Crystal	Symmetry	System	measured	Method	Remark	Result
ordered Ge₀.₈₇₅Si₀.₁₂₅	P3m1	-	-	DFT-PBEsol	-	c44 42.41 GPa
L10 FeNi	-	(001) in-plane biaxial strain of +1%	unstrained FeNi (alloy, Fm-3m): saturation moment per atom = 1.64 μB (magnetic induction)	DFT (r2SCAN)	-	net spin moment 1.78 Bohr magnetons per atom
SnSi₅C₆	C2	-	-	GW (G0W0 from PBE)	-	calculated smallest direct gap 2.263 eV
AlGaNAs	Pmm2	+0.75% uniaxial strain parallel to [100]	-	DFT (r2SCAN)	doubtful	mean density of states in a window of roughly ±0.2 eV centred on E_F 0.075 states/eV per atom
β-SnSe	Cmcm	-	SnSe (Fm-3m): volume = 27.27 Å³/atom (diffraction)	rev-vdW-DF2	-	volume per atom 26.8 Å3/atom
ordered Ta₀.₅Nb₀.₅PO₅	Pm	-	-	PET-OMat-S+D3(BJ) (machine-learned potential)	-	volume per atom 12.8 Å3/atom
Ga₅InAs₅Sb	P3m1	-	-	DFT (r2SCAN)	-	E_form -0.36 eV/atom
Pb₃C₂Ge	Cm	-	-	DFT (r2SCAN)	-	mean density of states in a window of roughly ±0.4 eV centred on E_F 0.242 states/eV per atom
ordered In₀.₅Al₀.₅P₀.₅As₀.₅	Pm	-	-	rev-vdW-DF2	-	calculated energy band gap 0.92 eV
RbOH	Cmcm	+1.5% [010]/[001] shear strain	-	DFT (LDA)	-	calculated energy band gap 3.34 eV
PbGe₄SiN₈	C2/m	-	-	rev-vdW-DF2	-	E_form 0.08 eV/atom
ordered Ga₀.₅Al₀.₅P₀.₇₅As₀.₂₅	Pm	(100) biaxial strain, ε_∥ = +3.6%, ε_⊥ = 0	-	PET-OMAD-S (machine-learned potential)	-	strain energy per atom 29.77 meV/atom; mean biaxial stress (tension positive) 5.870 GPa
ordered TiTa₁.₅Nb₁.₅C₂	P3m1	-	-	DFT-PBEsol	doubtful	mean density of states in a window of roughly ±0.4 eV centred on E_F 0.580 states/eV per atom
Pd₇Li	Fm3̄m	-	-	PET-OMAD-S (machine-learned potential)	-	volume per atom 14.2 Å3/atom
YTiO3	Pm-3m	-	-	DFT (LDA)	-	lowest ω_opt(Γ) (< 0 if imaginary) -112.8 1/cm
CsAgO	I4/mmm	-	-	PBE+D4	-	E_form -0.72 eV/atom
Ga₄Hg₁₁P₄Cl₁₆	C2/m	-2% uniaxial strain parallel to [001]	Ga4Hg11P4Cl16 (C2/m): a = 12.762, b = 7.353, c = 22.04 Å (293 K, X-ray diffraction, on the paper's own axes)	DFT (LDA)	-	a 12.83 angstrom; unit-cell parameter b 7.026 angstrom; lattice parameter c 21.32 angstrom; density 5.498 g/cm3; average nearest-neighbour interatomic distance 2.257 angstrom; minimum first-shell coordination distance d_min of Ga 2.131 angstrom
Hg₃Li	P6₃/mmc	(0001) biaxial strain, ε_∥ = +3.6%, ε_⊥ = 0	-	PET-OMat-S (machine-learned potential)	-	strain energy per atom 7.112 meV/atom; mean biaxial stress (tension positive) 1.162 GPa
Hf2ZrCN2	P3m1	-	-	DFT-PBE	-	E_form -1.54 eV/atom
TiSi	F4̄3m	at 12 GPa	-	DFT-PBE	-	volume per atom 20.9 Å3/atom
ordered Cd₀.₅Zn₀.₅F₂	-	isolated sheet	-	DFT-PBE	-	electron affinity χ 4.87 eV
PbSi3C2Ge2	P3m1	-	-	SCAN	-	calculated energy band gap 0.00 eV
ordered Zn₀.₅Cd₀.₅Te	P4̄m2	-	-	GW (G0W0 from PBE)	-	calculated smallest direct gap 1.905 eV
Sc₂MgN₂F₂	F4̄3m	-	-	SevenNet-0 (machine-learned potential)	-	lowest ω_opt(Γ) (< 0 if imaginary) 73.80 1/cm
Sc3AlN4	Pm	-	-	DFT-PBE	-	a 4.524 angstrom; unit-cell parameter b 3.579 angstrom; lattice parameter c 6.322 angstrom; density 3.534 g/cm3; average nearest-neighbour interatomic distance 2.042 angstrom; conventional-cell β 90.04 degrees
PdTaNbSe6	-	sheet, +4.8% biaxial strain in its plane	-	DFT (LDA)	-	average nearest-neighbour interatomic distance 2.526 angstrom; distance between the outermost atomic planes 3.716 angstrom; minimum first-shell coordination distance d_min of Pd 2.440 angstrom; longest Pd–X distance (X = first-shell neighbor) 2.469 angstrom
AlNaSi	P4/nmm	(001) in-plane biaxial strain of +1.5%	-	PET-OMat-S (machine-learned potential)	-	lowest ω_opt(Γ) (< 0 if imaginary) 108.6 1/cm
ordered In₀.₅Ga₀.₅Se	-	isolated sheet, in-plane uniaxial ε = +1.6%, ⊥ shortest lattice translation	-	SCAN	doubtful	electron affinity χ 4.46 eV
body-centered cubic Mo	-	-	-	LDA (VWN)	-	mean density of states in a window of roughly ±0.4 eV centred on E_F 0.665 states/eV per atom
PbCd3Te4	R3m	-	-	optB88-vdW	-	volume per atom 39.4 Å3/atom
ordered PtRuGe₀.₅Si₀.₅	R3m	-	-	r2SCAN+rVV10	-	mean density of states in a window of roughly ±0.4 eV centred on E_F 0.686 states/eV per atom
Heusler Co2MnGa	Fm-3m	-	-	PET-OMat-S (machine-learned potential)	-	G_VRH 101.1 GPa; polycrystalline Young's modulus (Hill) 258.9 GPa; c11 276.2 GPa; c12 156.4 GPa; c44 143.6 GPa; Poisson's ratio (Hill) 0.280